With HSE, we obtain for the (10-10) surface plane of CsNa2Bi (P-3m1) (9.7 Å thick) a mean distance to the nearest neighbour of 3.260 Å, a distance between the film's outermost nuclei of 9.135 Å and a shortest distance between two atoms of 3.025 Å.

With HSE12, we obtain for the (100) surface plane of Fr2PoCl4Br2 (I4/mmm) (7.7 Å thick) a calculated smallest direct gap of 4.521 eV.

With HSE, we obtain for the (001) surface plane of VNbO4 (C2/m) (6.2 Å thick) an ionization energy of 5.55 eV.

Calculations on Te_Mg (12-fold site) in magnesium heptaboride (C2/m) (1 of 8 replaced) with HSE (remark: doubtful) yield a calculated widest gap near the Fermi level of 0.245 eV and a calculated gap between filled and empty levels of 0.169 eV. Experimentally, undoped MgB7 (Imma) has a band gap of 1.9 eV (single crystal, UV-vis spectroscopy).

Calculations on the (110) surface plane of MnPd3Al4 (P4/mmm) (10.5 Å thick) with r²SCAN yield a density of states within about 0.2 eV of the Fermi level of 0.423 states/eV per atom, a spin polarisation near the Fermi level of -19.22 % and a largest spin moment on one atom of 3.966 μB.

With r2SCAN+rVV10, we obtain for V6CrOs3Ru2 (Immm) a density of states within about 0.4 eV of the Fermi level of 1.043 states/eV per atom and an energy of mixing from V6CrRu5 and V6CrOs5 in the Immm structure of -12.04 meV/atom.

Calculations on Fe5NiIr5Ga (P1) with PET-OMat-S (machine-learned potential) (remark: not the ground state) yield a bulk modulus of 175 GPa.

With r²SCAN, we obtain for ordered TlCl0.6Br0.4 (C2/m) a calculated smallest direct gap of 2.662 eV.

Calculations on the (010) surface of CrZrTaC3 (Imm2) (4.5 Å film) with WC yield a net moment of 0.37 μB/atom.

With r²SCAN, we obtain for Sr3Ca3Sn2Si (P-62c) a density of 3.565 g/cm³, a mean distance to the nearest neighbour of 3.247 Å, a lattice constant a of 8.308 Å, a lattice constant c of 10.11 Å, a mean distance from Sn to its 9 nearest neighbours of 3.412 Å and a mean distance from Si to its 9 nearest neighbours of 3.369 Å.

With GGA-PBEsol, we obtain for Hg2ZnSTe2 (P3m1) a lowest optical phonon at the zone centre (negative if imaginary) of 18.68 cm⁻¹.

Calculations on a two-dimensional (2D) nanosheet of HfZrTiS6 (Cm) (1-layer slab) with HSE12s yield an ionization energy of 6.89 eV.

With SG4, we obtain for the (110) surface plane of MgHfNiCu (F-43m) (6.6 Å thick) a calculated band gap of 0.00 eV.

Calculations on In2BiSb3 (P-6m2) with r²SCAN (remark: doubtful: the cell and its end members may not have kept one structure) yield an energy of mixing from InBi2 and InSb2 in the P6/mmm structure of 2.028 meV/atom.

With AM05, we obtain for ordered Sr0.5Ca0.5Pt3Ga2 (P6/mmm) (remark: doubtful) a density of states within about 0.4 eV of the Fermi level of 0.242 states/eV per atom.

With r2SCAN+rVV10, we obtain for Sc5Co4Pd (P4/mmm) a volume of 15.3 Å³/atom.

Calculations on Cd_Al (12-fold site) in Ir5Al6 (C2/m) (1 of 18 replaced) with HISS yield a density of states within about 0.4 eV of the Fermi level of 0.183 states/eV per atom.

Calculations on YScAu2Ga2 (P-3m1) with mBEEF yield a density of states within about 0.2 eV of the Fermi level of 0.339 states/eV per atom.

With r²SCAN, we obtain for a neutral Al vacancy (site 2 of 3) in PtNi5Al6 (P4/mmm) (48-atom cell) a mean outward shift of the defect site's first shell of neighbours of -0.025 Å and a largest shift of a host atom of 0.099 Å.

With HSE, we obtain for Sr2AuAg3Al4 (P-4m2) a density of states within about 0.4 eV of the Fermi level of 0.407 states/eV per atom.

Calculations on a (110) surface slab of Ru2Co2NiSi10 (around 9 Å in thickness, indices relative to the ordered structure's axes, outermost Co exchanged for V) with r²SCAN yield a density of states within about 0.2 eV of the Fermi level of 0.363 states/eV per atom, a spin polarisation near the Fermi level of 0.29 % and a largest spin moment on one atom of 1.881 μB.

Calculations on the (10-10) surface plane of Zr3Ni4Si2 (P-62m) (10.9 Å thick) with GGA-PBEsol yield a density of states within about 0.2 eV of the Fermi level of 0.928 states/eV per atom.

Calculations on TaMo3Se7Te (P3m1) with v2-sregTM yield a density of states within about 0.4 eV of the Fermi level of 0.241 states/eV per atom.

With WC, we obtain for Ca_Pd (site 2 of 2) in TiAl3-type Pd3In (1 of 24 replaced) (remark: doubtful: it includes the strain energy of another functional's geometry) a substitution energy of -0.39 eV.

With MACE-MPA-0 (machine-learned potential), we obtain for Pt4Au4MgAg7 (R3m) an energy of formation of -0.12 eV/atom.

Calculations on the (100) surface plane of Rb3AuI2 (I4/mmm) (5.1 Å thick) with r²SCAN yield an electron affinity of 1.46 eV.

With r²SCAN, we obtain for Pb_Sn in Sr2Rh3Sn (R-3m) (1 of 4 replaced) a density of states within about 0.4 eV of the Fermi level of 0.587 states/eV per atom.

Calculations on a neutral Al vacancy (4-fold site) in ZnAl5S8 (I-4m2) (28-atom cell, from the pure elements) with r²SCAN yield a defect formation energy of 0.27 eV.

Calculations on V_Se (q = 0) (site 8 of 10) in Ta2Nb2MoSe10 (R3m) (45-atom supercell, referenced to the pure elements) with r2SCAN+D3(BJ)-ATM (remark: doubtful: it includes the strain energy of another functional's geometry) yield a defect formation energy of 2.47 eV.

With HSE, we obtain for a (11-20) surface slab of ordered YAs0.5Sb0.5 (thickness ≈ 8 Å, indices referred to the ordered cell) (remark: doubtful) an electron affinity of 3.72 eV.

Calculations on KErTe2 (R-3m) with r²SCAN yield a volume of 35.5 Å³/atom. In the lab, it shows a volume of 34.06 Å³/atom (diffraction).

With GGA-PBEsol, we obtain for Cd6STe5 (P3m1) a calculated widest gap near the Fermi level of 0.334 eV and a calculated gap between filled and empty levels of 0.334 eV.